Calculated properties

Na2(HF2)F2 [P2/m] was studied in r²SCAN+rVV10, where its atomic volume equals 12.7 Å³ per atom. thallium barium scandium fluoride (TlBaScF6) [F-43m] was studied in r²SCAN0, where its atomic volume equals 21.0 Å³ per atom. magnesium silver germanide (MgAgGe) [F-43m] (spin-unpolarized) was studied in PBE, where its atomic volume equals 20.7 Å³ per atom. Within r2SCAN, RePSe [P21/c] is found to have an atomic volume of 16.7 Å³ per atom. When La2Ni5C3 (P4/mbm) is measured, the volume is 13.98 Å³/atom (diffraction). Within r2SCAN, La2Ni5C3 [P4/mbm] is found to have an atomic volume of 13.8 Å³ per atom. Within r2SCAN, Mg2SiN3 [Cmc21] is found to have an atomic volume of 11.4 Å³ per atom. terbium manganese oxide (TbMnO4) [I41/amd] was studied in r²SCAN+U, where its atomic volume equals 13.2 Å³ per atom. When CeIrGe (Pnma) is measured, the volume is 19.52 Å³/atom (diffraction). Within r2SCAN, CeIrGe [Pnma] is found to have an atomic volume of 19.7 Å³ per atom. sodium nickel oxide (Na13Ni7O20) [P1] was studied in r²SCAN+U, where its atomic volume equals 10.1 Å³ per atom. Within HSE06, lithium strontium germanate [I-42m] is found to have an atomic volume of 11.7 Å³ per atom. Within r²SCAN+rVV10, TaI2Br3 [C2/m] is found to have an atomic volume of 34.3 Å³ per atom. cesium chromium selenide (Cs2CrSe2) [Ibam] was studied in r2SCAN, where its atomic volume equals 36.7 Å³ per atom. When MnO (Fm-3m) is measured, the volume is 10.97 Å³/atom (diffraction). Within r2SCAN, manganese(II) oxide [P21/c] is found to have an atomic volume of 12.4 Å³ per atom. In experiments on KZn4SbO7 (P63mc), the volume is 12.50 Å³/atom (293 K, diffraction). KZn4SbO7 [P63mc] was studied in r2SCAN, where its atomic volume equals 12.5 Å³ per atom. When Cs2KYF6 (Fm-3m) is measured, the volume is 21.06 Å³/atom (diffraction). Cs2KYF6 [Fm-3m] was studied in PBE, where its atomic volume equals 22.1 Å³ per atom. cesium hafnium phosphide (Cs2HfP2) [Ibam] was studied in r²SCAN+rVV10, where its atomic volume equals 36.6 Å³ per atom. Within r²SCAN+U, lithium vanadium oxide (LiV8O16) [P1] is found to have an atomic volume of 9.6 Å³ per atom. Lu5Pt2In4 [Pbam] was studied in r2SCAN, where its atomic volume equals 22.9 Å³ per atom. Lu2Ni2Al [Immm] was studied in r2SCAN, where its atomic volume equals 17.5 Å³ per atom. Within r2SCAN, V20B6C3 [Amm2] is found to have an atomic volume of 10.7 Å³ per atom. CoGeAs [P21/c] was studied in r2SCAN, where its atomic volume equals 15.1 Å³ per atom. Within HSE06+D3, LuOF [R-3m] is found to have an atomic volume of 13.5 Å³ per atom. potassium hexafluorotantalate [P42/mcm] was studied in r2SCAN, where its atomic volume equals 16.8 Å³ per atom. MnRhIr2 [P4/mmm] was studied in PBE, where its atomic volume equals 13.8 Å³ per atom.